Computed values

crystal	space group	system	observed	theory	remark	result
CuHgO2	P3m1	-	-	rSCAN	-	density of states within about 0.2 eV of the Fermi energy 0.743 states/eV per atom; average electron speed at the Fermi level 2.037 10⁵ m/s
orthorhombic ScCoH₂	Pmmm, #47	-	-	PBEsol	-	density of states within about 0.2 eV of the Fermi energy 0.607 states/eV per atom; average electron speed at the Fermi level 2.972 10⁵ m/s; spin polarization near the Fermi level 0.02 %; largest atomic spin magnetic moment 0.108 μ_B
MgCdSSe	Pmm2	-	-	GW (G0W0@PBE)	-	theoretical band gap 2.79 eV
trigonal MgGeN₂	P3m1, #156	-2.25% (0001) biaxial strain	-	LDA	-	strain energy 12.95 meV atom⁻¹; average in-plane stress (tensile positive) -8.359 GPa
trigonal TiSiC₂	P3m1, #156	-	-	PBE	-	theoretical band gap 0.71 eV
cubic TiRu₂Al	Fm3̄m, #225	using the TiNi₂Al cell parameters	-	LDA	-	density of states within about 0.2 eV of the Fermi energy 0.792 states/eV per atom; average electron speed at the Fermi level 3.737 10⁵ m/s
tetragonal MgCdGe₂O₄	P4mm, #99	-	-	LDA	-	directionally averaged hole effective mass (harmonic mean) 1.273 m0
orthorhombic TiZrO₄	Cmmm, #65	using the HfZrO₄ cell parameters	unstrained TiZrO4 (alloy, Pbcn): band gap 3.65 eV (diffuse reflectance at room temperature)	GW (G0W0@LDA)	-	theoretical band gap 3.21 eV
A15 V₃Ga	-	+2% (001) biaxial strain	-	PET-OMat-S (machine-learned potential)	-	cell volume per atom 13.9 A^3/atom
SnGe4Si	P3m1	-2.25% biaxial strain in the (11-20) plane	-	PBE	without LO-TO splitting	highest-frequency Γ mode without LO–TO splitting 377 cm^-1
hexagonal HfMoN₂	P6̄m2, #187	-	-	LDA	doubtful: it includes the strain energy of another functional's geometry	formation enthalpy -1.25 eV per atom
4H-Ge	P63/mmc	-1.5% biaxial strain in the (0001) plane	-	PBE	-	(0001) out-of-plane strain 0.534 %
trigonal MgCdZnS₃	P3m1, #156	-	-	MACE-MPA-0 (machine-learned potential)	-	formation enthalpy -0.94 eV per atom
tetragonal MnCo	P4/mmm, #123	-	-	PBEsol	-	theoretical band gap 0.00 eV
monoclinic B₁₂GeC₂	Cm, #8	+1.2% [001] uniaxial strain	-	PBEsol	doubtful	CBM effective mass 0.42 m0
trigonal Mo₂Si₃C₅	P3m1, #156	-	-	MACE-MPA-0 (machine-learned potential)	-	arithmetic mean of the Voigt and Reuss shear moduli 91.70 GPa; Hill-averaged Young's modulus 233.5 GPa; C11 303.8 GPa; C12 81.36 GPa; C13 109.4 GPa; C33 341.5 GPa
rhombohedral Sc₄InN₅	R3̄m, #166	+3% (0001) biaxial strain	-	PET-MAD-S 1.6 (machine-learned potential)	-	strain energy 28.14 meV atom⁻¹; average in-plane stress (tensile positive) 12.33 GPa
monoclinic IrV₂NbO₈	C2/m, #12	-	-	vdW-DF-C09	-	formation enthalpy -2.41 eV per atom
GeSi4	R3m	-	-	Tersoff (force field)	-	cell volume per atom 20.5 A^3/atom
HfTiO4	C2/m	+3% uniaxial strain along [010]	-	PBEsol	-	strain energy 8.256 meV atom⁻¹; stress along the uniaxial loading direction (positive for tension) 7.115 GPa
trigonal BAl₂N₃	P3m1, #156	-	-	r2SCAN	-	lowest optical phonon frequency at Γ (imaginary shown as negative) 188.1 cm^-1; average electronic part of the relative permittivity 4.491
hexagonal KCo₂In₉	P6/mmm, #191	-	-	PBE	-	density of states within about 0.4 eV of the Fermi energy 0.376 states/eV per atom
orthorhombic In₃P₂As	Imm2, #44	-	-	PBEsol+D3	-	compression modulus 64 GPa
orthorhombic Al₄SbAs₃	Pmm2, #25	-	-	r2SCAN	-	lowest optical phonon frequency at Γ (imaginary shown as negative) 74.49 cm^-1